Calculated properties

formula  space group  case  method  remark  highest-frequency Γ mode without LO–TO splitting [cm-1]  measured
ordered Ge0.25Si0.75O2  Immm, #71  (001) biaxial strain, ε∥ = +1.5%, ε⊥ = 0  GGA-PBEsol  without LO-TO splitting  876  -
Cd2HgS2Se  P3m1, #156  -0.8% biaxial strain parallel to (0001)  r²SCAN  without LO-TO splitting  286  -
diamond (carbon)  -  -  SevenNet-l3i5 (machine-learned potential)  without LO-TO splitting  1183  highest zone-centre phonon = 1332.3 cm⁻¹ (diamond, triply degenerate, only first-order mode, Raman)
Ru4GeSi3  R3  +3.6% biaxial strain in the (11-20) plane  GGA-PBEsol  without LO-TO splitting  432  -
KLaTi2O6  Amm2, #38  -  GGA-PBE  without LO-TO splitting  709  -
trilithium hexahydroaluminate  R-3, #148  +2% [0001] uniaxial strain  GGA-PBEsol  without LO-TO splitting  1607  unstrained Li3AlH6 (R-3): highest zone-centre phonon = 1604 cm⁻¹ (Raman)
rubidium hexafluorohafnate(IV)  P-3m1, #164  -  GGA-PBE  without LO-TO splitting  570  -
silicon(IV) oxide  P6422, #181  +3% biaxial strain parallel to (0001)  GGA-PBE  without LO-TO splitting  1128  unstrained SiO2 (P42/mnm): highest zone-centre phonon = 966.2 cm⁻¹ (Raman)